Computed values

Within PBE+U, Co10Mo2Gd (Immm, No. 71) is found to have a net spin moment of 0.4 μB/atom. In experiments on Co10Mo2Gd (alloy, I4/mmm), the saturation moment per atom is 0.1462 μB (4.2 K, free-powder magnetization extrapolated to zero field).
Within PBE+U, Mn3PbNi4O12 (Im-3, No. 204) is found to have a net spin moment of 0.8 μB/atom.
FePd2AgO4 (C2/m, No. 12) ((001) plane strained biaxially by -3%) was studied in DFT (PBEsol), where its net spin moment equals 0.2 μB/atom.
Within SCAN, TiCrCN (R3m, No. 160) (keeping the VTiCN lattice) is found to have a net spin moment of 0.6 μB/atom.
Within PBE+U, V3NiCaO10 (P-1, No. 2) is found to have a net spin moment of 0.2 μB/atom.
Ni5Fe2 (R-3m, No. 166) ((11-20) plane strained biaxially by +1.5%) was studied in r2SCAN meta-GGA, where its net spin moment equals 1.3 μB/atom.
Within DFT (PBE), rhombohedral bismuth ferrite ((0001) plane strained biaxially by -0.5%) is found to have a net spin moment of 0.0 μB/atom. As measured, BiFeO3 (perovskite) has a saturation moment per atom of 0.01 μB (in a saturating field, 5 K, weak ferromagnetism of canted antiferromagnet, epitaxial film, SQUID magnetometry).
Within DFT-LDA, CrWVN3 (P3m1, No. 156) (keeping the TaWCrN3 lattice) (remark: doubtful: the result may owe much to the strain of another method's geometry) is found to have a net spin moment of 0.3 μB/atom.